Simulation summary

| Compound | Space group | System | Functional | Remark | Result | measured |
|---|---|---|---|---|---|---|
| PdO2F | C2221 | - | r2SCAN meta-GGA | - | unit cell dimension a 5.637 Å; unit cell dimension b 6.443 Å; cell length c 5.063 Å; density ρ 5.686 g cm⁻³; mean distance to the closest neighbouring atom 1.672 Å; minimum distance from O to its nearest neighbors 1.316 Å | - |
| Zr₃Ti₃N | P1, no. 1 | at 4.5 GPa | r2SCAN meta-GGA | - | unit cell dimension a 4.887 Å; unit cell dimension b 5.176 Å; cell length c 5.441 Å; density ρ 5.861 g cm⁻³; mean distance to the closest neighbouring atom 2.135 Å; minimum distance from Zr to its nearest neighbors 2.204 Å | - |
| Sc₂MnTeO₈ | Cmmm, no. 65 | no spin | r2SCAN meta-GGA | - | unit cell dimension a 6.484 Å; unit cell dimension b 6.723 Å; cell length c 6.146 Å; density ρ 4.964 g cm⁻³; mean distance to the closest neighbouring atom 1.918 Å | - |
| Ni₂CuSn | F-43m, no. 216 | - | r2SCAN meta-GGA | - | unit cell dimension a 5.933 Å; density ρ 9.531 g cm⁻³; mean distance to the closest neighbouring atom 2.569 Å | - |
| MgRuCuZn | Pmmm, no. 47 | +2.4% biaxial strain in the (001) plane | r2SCAN meta-GGA | - | unit cell dimension a 3.470 Å; unit cell dimension b 4.082 Å; cell length c 3.975 Å; density ρ 7.500 g cm⁻³; mean distance to the closest neighbouring atom 2.638 Å; minimum distance from Zn to its nearest neighbors 2.638 Å | - |
| Fe₂PtNiN | P4/mmm, no. 123 | - | DFT (PBEsol) | - | unit cell dimension a 3.795 Å; cell length c 3.783 Å; density ρ 11.57 g cm⁻³; mean distance to the closest neighbouring atom 2.051 Å; minimum distance from N to its nearest neighbors 1.892 Å; longest N bond length in the first coordination shell 1.897 Å | - |
| AuCuO | P21/m | -0.5% biaxial strain in the (100) plane | HSE06 hybrid DFT | - | unit cell dimension a 4.607 Å; unit cell dimension b 6.384 Å; cell length c 6.270 Å; density ρ 9.970 g cm⁻³; mean distance to the closest neighbouring atom 1.927 Å; minimum distance from O to its nearest neighbors 1.861 Å | - |
| IrO₃ | R-3c, no. 167 | +1% biaxial strain in the (11-20) plane | r2SCAN meta-GGA | - | unit cell dimension a 4.857 Å; cell length c 12.91 Å; density ρ 9.138 g cm⁻³; mean distance to the closest neighbouring atom 1.918 Å; minimum distance from O to its nearest neighbors 1.916 Å; longest O bond length in the first coordination shell 1.923 Å | - |
| MnFe₂Ni₈ | C2/m, no. 12 | +3.6% uniaxial strain along [100] | DFT (PBEsol) | - | unit cell dimension a 13.05 Å; unit cell dimension b 3.426 Å; cell length c 5.548 Å; density ρ 8.848 g cm⁻³; mean distance to the closest neighbouring atom 2.444 Å; minimum distance from Fe to its nearest neighbors 2.430 Å | - |
| TiSnTaSe₆ | P3m1, no. 156 | - | r²SCAN+D3(BJ) | - | unit cell dimension a 3.626 Å; cell length c 18.50 Å; density ρ 6.474 g cm⁻³; mean distance to the closest neighbouring atom 2.614 Å | - |
| CaSc2O4 | Pnma | +4.5% uniaxial strain along [010] | r2SCAN meta-GGA | - | unit cell dimension a 9.359 Å; unit cell dimension b 3.289 Å; cell length c 11.00 Å; density ρ 3.804 g cm⁻³; mean distance to the closest neighbouring atom 2.143 Å; minimum distance from Ca to its nearest neighbors 2.455 Å | CaSc2O4 (Pnma): a = 9.453, b = 3.141, c = 11.123 Å (diffraction, on the paper's own axes); unstrained CaSc2O4 (Pnma): density 3.89 g/cm³ |
| MgSiO3 | P21/c | - | r2SCAN meta-GGA | - | unit cell dimension a 18.27 Å; unit cell dimension b 8.821 Å; cell length c 5.181 Å; density ρ 3.193 g cm⁻³; mean distance to the closest neighbouring atom 1.691 Å; lattice angle β of the conventional cell 90.19 deg | MgSiO3 (enstatite (orthorhombic), Pbca): density 3.18 g/cm³ (293 K) |
| VPtSe₃Te | Cm, no. 8 | - | r²SCAN+D3(BJ) | - | unit cell dimension a 13.15 Å; unit cell dimension b 3.675 Å; cell length c 6.048 Å; density ρ 7.627 g cm⁻³; mean distance to the closest neighbouring atom 2.486 Å; lattice angle β of the conventional cell 114.5 deg | - |
| CaScMn₂Ge₂ | P-3m1, no. 164 | spins parallel | DFT (PBEsol) | - | unit cell dimension a 4.314 Å; cell length c 6.837 Å; density ρ 5.125 g cm⁻³; mean distance to the closest neighbouring atom 2.659 Å | - |
| BaPd₂S₄ | P2₁/m, no. 11 | - | r2SCAN meta-GGA | - | unit cell dimension a 6.750 Å; unit cell dimension b 6.817 Å; cell length c 7.264 Å; density ρ 5.061 g cm⁻³; mean distance to the closest neighbouring atom 2.381 Å; lattice angle β of the conventional cell 110.1 deg | - |
| MnFe₃Co₃Pt | P4mm, no. 99 | - | DFT (PBEsol) | not the ground state | unit cell dimension a 3.573 Å; cell length c 7.280 Å; density ρ 10.62 g cm⁻³; mean distance to the closest neighbouring atom 2.465 Å | - |